PbS, freestanding sheet by HSE06@PBE (remark: doubtful: the step to a band edge, which was taken from another method's bands, may not hold here) → conduction band minimum below the vacuum level 2.5 eV
CdZnO₂(112̄0) slab [P3m1], 3.4 Å thick by PBE+D3(BJ) → conduction band minimum below the vacuum level 4.3 eV
tungstenite (WS₂) [P6₃/mmc], freestanding sheet, 4-layer by DFT (LDA) → conduction band minimum below the vacuum level 4.3 eV; vs observed: WS2 (R3m): electron affinity 3.62 eV (film, 1 layer, inverse photoemission with UPS)
ScFeCl6 [R3], sheet, 2 layers by DFT (PBEsol) → conduction band minimum below the vacuum level 6.6 eV